[PBEsol] AlIn2BP4 (space group No. 121) (remark: doubtful): direction-averaged optical dielectric constant = 11.23, orientationally averaged refractive index in the long-wavelength limit = 3.351
[r2SCAN+D3(BJ)] InBiS3 (space group No. 148): direction-averaged optical dielectric constant = 9.773, orientationally averaged refractive index in the long-wavelength limit = 3.126
[r²SCAN] Sr2Ag2S2Se (space group C2/m): direction-averaged optical dielectric constant = 6.121, orientationally averaged refractive index in the long-wavelength limit = 2.474
[PBEsol] Li2Be2PSb (space group P4mm), on the lattice of Li2Be2PAs (remark: doubtful): direction-averaged optical dielectric constant = 10.68, orientationally averaged refractive index in the long-wavelength limit = 3.267
[r²SCAN] ZnSn2PbSe2S2 (space group No. 8): direction-averaged optical dielectric constant = 9.770, orientationally averaged refractive index in the long-wavelength limit = 3.126
[r2SCAN+D3(BJ)-ATM] ZnBeTe2 (space group No. 31), +1.2% axial strain in the [001] direction: direction-averaged optical dielectric constant = 7.370, orientationally averaged refractive index in the long-wavelength limit = 2.715
[PBEsol] Tl2HSBr (space group No. 99) (remark: doubtful): direction-averaged optical dielectric constant = 7.030, orientationally averaged refractive index in the long-wavelength limit = 2.651
[r²SCAN] Ag2BaSiTe2SSe (space group No. 8) (remark: doubtful): direction-averaged optical dielectric constant = 7.057, orientationally averaged refractive index in the long-wavelength limit = 2.657
[PBEsol] CaSr2S3 (space group No. 164): direction-averaged optical dielectric constant = 4.978, orientationally averaged refractive index in the long-wavelength limit = 2.231, birefringence (ne − no) = 0.003
[PBEsol] SnMgPAs (space group No. 24) (remark: doubtful): direction-averaged optical dielectric constant = 10.62, orientationally averaged refractive index in the long-wavelength limit = 3.259
[r²SCAN] ZrRhAs (space group F-43m): direction-averaged optical dielectric constant = 15.39, orientationally averaged refractive index in the long-wavelength limit = 3.923, birefringence (ne − no) = 0.000
[r²SCAN] beryllium selenide (space group No. 136): direction-averaged optical dielectric constant = 5.344, orientationally averaged refractive index in the long-wavelength limit = 2.312, birefringence (ne − no) = -0.028; vs measured: BeSe (F-43m): electronic permittivity = 6.1
[PBEsol] SnZnCdSe4 (space group No. 82) (remark: doubtful): direction-averaged optical dielectric constant = 8.753, orientationally averaged refractive index in the long-wavelength limit = 2.959
[AK13] calcium nitride (space group No. 194): direction-averaged optical dielectric constant = 5.039, orientationally averaged refractive index in the long-wavelength limit = 2.245
[PBEsol] Al2Cu2SeS3 (space group No. 6): direction-averaged optical dielectric constant = 5.097, orientationally averaged refractive index in the long-wavelength limit = 2.258
[r²SCAN] AuCs2As (space group No. 63), at 8 GPa (remark: doubtful): direction-averaged optical dielectric constant = 8.456, orientationally averaged refractive index in the long-wavelength limit = 2.908
[PBEsol] Rb4ZnSb2 (space group R-3m) (remark: doubtful): direction-averaged optical dielectric constant = 5.254, orientationally averaged refractive index in the long-wavelength limit = 2.292
[PBEsol] GaY2Sc3N6 (space group No. 156) (remark: doubtful): direction-averaged optical dielectric constant = 7.619, orientationally averaged refractive index in the long-wavelength limit = 2.760
[r²SCAN] Ag2Na2Cl3Br (space group No. 123): direction-averaged optical dielectric constant = 3.553, orientationally averaged refractive index in the long-wavelength limit = 1.885
[PBEsol] GaAsS3Se (space group No. 1): direction-averaged optical dielectric constant = 7.240, orientationally averaged refractive index in the long-wavelength limit = 2.691
[PBEsol] Ca8BaAsP5 (space group No. 1): direction-averaged optical dielectric constant = 7.401, orientationally averaged refractive index in the long-wavelength limit = 2.720
[PBEsol] RhNaS2 (space group No. 164) (remark: doubtful): direction-averaged optical dielectric constant = 11.50, average lattice thermal conductivity at 300 K = 13.00 W m-1 K-1, basal-plane (⊥ c) lattice thermal conductivity at T = 300 K = 17.95 W m-1 K-1, c-axis κ_lat at 300 K = 3.110 W m-1 K-1, Tr(κL)/3 at 300 K with zero isotopic mass variance = 13.05 W m-1 K-1, orientationally averaged refractive index in the long-wavelength limit = 3.391
[BLYP] antifluorite dimagnesium carbide, +1.5% equibiaxial strain in (001) (remark: doubtful): direction-averaged optical dielectric constant = 8.848, orientationally averaged refractive index in the long-wavelength limit = 2.975
[PBEsol] HgNaTe (space group No. 12) (remark: doubtful): direction-averaged optical dielectric constant = 9.169, orientationally averaged refractive index in the long-wavelength limit = 3.028
[r²SCAN] BaAuNaSe2 (space group No. 13): direction-averaged optical dielectric constant = 5.077, orientationally averaged refractive index in the long-wavelength limit = 2.253
[r²SCAN] GaRbH4 (space group No. 216), +0.5% equibiaxial strain in (111): direction-averaged optical dielectric constant = 2.507, orientationally averaged refractive index in the long-wavelength limit = 1.583, birefringence (ne − no) = 0.000
[r²SCAN] Bi3Rb2CsTe2SSe3 (space group No. 8): direction-averaged optical dielectric constant = 8.470, orientationally averaged refractive index in the long-wavelength limit = 2.910
[PBEsol] In2SeBr4 (space group No. 139) (remark: doubtful): direction-averaged optical dielectric constant = 6.118, orientationally averaged refractive index in the long-wavelength limit = 2.473
[r²SCAN] Sr5N2S2 (space group No. 12) (remark: doubtful): direction-averaged optical dielectric constant = 5.137, orientationally averaged refractive index in the long-wavelength limit = 2.267
[r2SCAN+D3(BJ)] ScAgGeO4 (space group No. 82): direction-averaged optical dielectric constant = 3.252, orientationally averaged refractive index in the long-wavelength limit = 1.803, birefringence (ne − no) = -0.032
[r²SCAN] calcium metaniobate (space group No. 12): direction-averaged optical dielectric constant = 3.962, orientationally averaged refractive index in the long-wavelength limit = 1.990; vs measured: CaNb2O6 (Pbcn): refractive index = 2.07 (along a, alpha index)
[r²SCAN] CsKAg2Te2 (space group P-3m1), on the lattice of CsKNa2Te2 (remark: doubtful): direction-averaged optical dielectric constant = 6.087, orientationally averaged refractive index in the long-wavelength limit = 2.467